## Cs3Cu3Sb2O8 [R-3m]
r2SCAN results
volume per atom: 21.3 Å3/atom

## CIPS (copper indium phosphorus sulfide)
r2SCAN results
volume per atom: 22.0 Å3/atom

## Ag2ZrSiO5 [No. 62], NM calculation
r2SCAN results
volume per atom: 12.8 Å3/atom

## Zr3O [No. 155]
r2SCAN results
volume per atom: 18.0 Å3/atom
experimental value: Zr3O (R-3c): volume 17.83 Å³/atom (diffraction)

## CsPt4Ge3 [No. 123]
r²SCAN+rVV10 results
volume per atom: 21.4 Å3/atom

## HfOSe [No. 129]
r²SCAN+rVV10 results
volume per atom: 14.6 Å3/atom

## hollandite titanium(IV) oxide
r²SCAN+U results
volume per atom: 12.9 Å3/atom
experimental value: TiO2 (P42/mnm): volume 10.41 Å³/atom (diffraction)

## KNa2Sb [No. 225]
r²SCAN+rVV10 results
volume per atom: 28.1 Å3/atom

## Sr3La3Sc3Ge2SiO18 [No. 143]
r2SCAN results
volume per atom: 11.9 Å3/atom

## Hg10Zn6TcO17(OH) [No. 1]
r2SCAN results
volume per atom: 15.0 Å3/atom

## LiIn5Se4S4 [No. 111]
r²SCAN+rVV10 results
volume per atom: 26.2 Å3/atom

## Y3CuSiS7 [P63]
HSE06 results
volume per atom: 20.0 Å3/atom